Computed values

Compound	Symmetry	System	Functional	Remark	Result	experiment
HfRaTe$_3$	Pnma	-	DFT-HSE06	-	computed E$_g$ 0.85 eV	-
As2O2S	Pc	(100) surface	r²SCAN+rVV10	-	surface energy 0.11 J m⁻²	-
ZnCdP$_4$	Cc	-	DFT-r2SCAN	-	mass per unit volume 3.78 g cm⁻³; E$_{hull}$ (compound itself excluded from the hull) 54 meV/atom; cohesive energy of the solid 2.89 eV atom⁻¹	-
titanium monophosphide	P6$_3$/mmc	-	DFT-PBEsol	-	formation energy from the elements -1.28 eV atom⁻¹	formation enthalpy -283 kJ/mol (hexagonal, 298 K)
NiZnCu$_2$O$_4$	P4$_1$22	-	r²SCAN+U	-	E$_{hull}$ (compound itself excluded from the hull) 73 meV/atom	-
NiTl$_2$As$_4$Se$_8$	P-1	-	r²SCAN+rVV10	-	G-modulus 9 GPa; Young's modulus 23 GPa	-
In6SnO7(OH)7	P1	-	DFT-r2SCAN	-	formation energy from the elements -1.53 eV atom⁻¹	-
In$_2$AgLiS$_4$	I-4	-	r²SCAN+rVV10	-	bulk modulus 50 GPa	-
scheelite-type rubidium pertechnetate	-	-	DFT-r2SCAN	-	magnetic moment 0.00 Bohr magnetons per atom	-
Hf$_4$CuS$_8$	F-43m	-	r²SCAN+rVV10	-	transparency bandwidth above the lowest plasmon energy 0.49 eV; energy width of the hyperbolic regime 0.00 eV; C* 12; L* 66; red–green coordinate a* -11; color coordinate b* 4	-
MnLaB$_4$	Cmmm	double counting: fixed, bands: r2scan, kelvin: 600	r²SCAN+DMFT at 600 K with a fixed double counting	with mostly assumed scattering	paramagnetic-state electron thermal conductivity at 600 K from dynamical mean-field theory 7.2 W m-1 K-1	-
Y2W3O12	P42/ncm	-	r²SCAN0	-	volume 16.3 A^3/atom	-
In$_5$ScSe$_3$S$_6$	P6$_3$cm	-	TASK	-	computed E$_g$,dir^TASK − E$_g$,fund^TASK 0.09 eV	-
orthorhombic indium monosulfide	-	-	DD-RSH-CAM with spin-orbit coupling	-	computed DD-RSH-CAM minimum direct gap minus fundamental gap 0.57 eV	-
Bi$_3$Ga$_8$Sb$_5$	P-4	-	r²SCAN+rVV10, with independent particles	-	Im(ñ) of the film at 365 nm 2.47; film RI at 365 nm 4.07	-
Eu$_2$BN$_2$Br	R-3m	-	the Hubbard-I limit (on PBEsol, with multiplets scaled to measurement)	-	f-ion valence in the Hubbard-I approximation 2	-